Compound & Space group & Case & Theory & Remark & Result & expt. \\
\hline
tin oxide (SnO) & Pmn2$_{1}$, no. 31 & - & PBE+D3(BJ) & doubtful & lattice constant a 3.358 Å; lattice constant b 5.728 Å; lattice constant c 3.874 Å & - \\
intermetallic Y$_{3}$Ag$_{2}$AuMg$_{3}$ & Amm2, no. 38 & - & r²SCAN & doubtful: the cell and its end members may not have kept one structure & energy of mixing from YAgMg and YAuMg in the P-62m structure -1.091 meV/atom & - \\
intermetallic PtPb$_{4}$ & Ccce, no. 68 & - & GGA-PBEsol & - & shear modulus (Hill average) 11.80 GPa; Young's modulus (Hill average) 32.96 GPa & - \\
PbBiFeZrO$_{6}$ & Imm2, no. 44 & - & r²SCAN & - & lattice constant a 5.571 Å; lattice constant b 5.491 Å; lattice constant c 9.282 Å; density 7.710 g/cm³; mean distance to the nearest neighbour 2.035 Å; mean distance from Zr to its 5 nearest neighbours 2.046 Å & - \\
H-LaBO$_{3}$ & - & - & MACE-MPA-0 (machine-learned potential) & - & volume 13.3 Å³/atom & volume 12.86 Å³/atom (diffraction) \\
ordered Ge$_{1.5}$Si$_{1.5}$N$_{4}$ & C2, no. 5 & neutral missing Si atom (site 1 of 2), 28-atom cell & GGA-PBEsol & - & net spin moment of the cell 4 μB; largest spin moment on one atom 0.241 μB & - \\
ordered HgS$_{0.5}$Te$_{0.5}$ (11-20) & P3m1, no. 156 & 8.8 Å film & HSE & - & ionization energy 5.76 eV & - \\
B1 LiCl (110) & - & 3.6 Å film & HSE06@PBE & - & electron affinity 1.60 eV & - \\
ZrWN2 & P-6 & - & LDA & doubtful: it includes the strain energy of another functional's geometry & formation energy -1.40 eV/atom & - \\
Hf$_{2}$N$_{2}$O (001) & C2/c, no. 15 & 9.6 Å film & PBE0@PBE & - & computed smallest direct gap 2.632 eV & - \\
tungsten titanium oxide (WTiO$_{4}$) & Cmmm, no. 65 & (010) surface plane, 6.9 Å film & LDA & - & work function 5.56 eV & - \\
ordered Ge$_{0.5}$SiSn$_{0.5}$C & I-4m2, no. 119 & As incorporated on the Sn sublattice, 1 in 5 & GGA-PBE & - & density of states within about 0.4 eV of the Fermi level 0.130 states/eV per atom & - \\
CuAl2-type FeGe$_{2}$ (101) & - & 3.7 Å film & GGA-PBE & not the ground state & net magnetic moment 0.60 μB/atom & - \\
manganese nickel telluride (MnNiTe$_{2}$) & R-3m, no. 166 & (11-20) surface plane, 5.7 Å film & GGA-PBEsol & - & computed band gap 0.00 eV & - \\
intermetallic FePd & R-3m, no. 166 & - & r²SCAN & - & density of states within about 0.4 eV of the Fermi level 0.789 states/eV per atom; spin polarisation near the Fermi level -67.01 %; largest spin moment on one atom 3.119 μB & FePd (CuAu type, P4/mmm): ordered moment 2.9 μB (for Fe, ordered state) \\
potassium platinum silicide (K$_{2}$PtSi$_{2}$) & P-3m1, no. 164 & (11-20) surface plane, 5.7 Å film & SCAN & - & ionization energy 3.02 eV & - \\